DFT results

compound & space group & system & experiment & functional & remark & result \\
\hline
Ge2As2Te5 & No. 164 & uniaxial [11-20] strain of -2.25%, laterally clamped & - & CAM-B3LYP & doubtful & calculated smallest direct gap 2.334 eV \\
CsRb2InBrCl3 & No. 6 & - & - & GGA-PBEsol & doubtful & hole mass (harmonic mean over directions) 2.052 m_e \\
θ-MnN & - & +2.4% equibiaxial strain in (001) & unstrained MnN (I4/mmm): a = 2.994, c = 4.175 Å (synchrotron powder X-ray diffraction) & r2SCAN meta-GGA & - & lattice constant a 3.048 Å; lattice constant c 4.099 Å; density 6.013 g/cm³; mean distance to the nearest neighbour 2.050 Å; shortest distance from Mn to its first shell of neighbours 2.050 Å; longest distance from Mn to its first shell of neighbours 2.155 Å \\
LaHBr2 & No. 160 & - & - & optB88-vdW & - & lowest optical phonon at the zone centre (negative if imaginary) 97.74 cm⁻¹ \\
barium strontium sulfide (Ba2SrS3) & No. 164 & - & - & DFT-LDA & - & energy of formation -2.41 eV per atom \\
Ba3Y & P4/mmm & - & - & WC & doubtful: it relaxed to a cell whose proportions differ from the given one's by over 8% & energy of formation 0.14 eV per atom \\
PbTi2SnO6 & Amm2 & - & - & BLYP & - & energy of formation -2.48 eV per atom \\
intermetallic NbCu3 & No. 221 & - & - & RPA@PBEsol & doubtful: it includes the strain energy of another functional's geometry & energy of formation 0.35 eV per atom \\
intermetallic Nb8Cu3Ag & No. 107 & - & - & PET-OMAD-S (machine-learned potential) & - & bulk modulus 154 GPa \\
Mg3HfTi2Ir3Al3 & No. 44 & - & - & r2SCAN meta-GGA & - & mean electronic relative permittivity 18.11; long-wavelength refractive index (mean over directions) 4.256 \\
bct Sn & No. 139 & - & volume 29.51 Å³/atom (diffraction) & GGA-PBEsol & - & volume 26.2 Å³ per atom \\
calcium palladium platinum germanide (Ca2PdPtGe6) & No. 38 & - & - & HSEsol & - & volume 19.3 Å³ per atom \\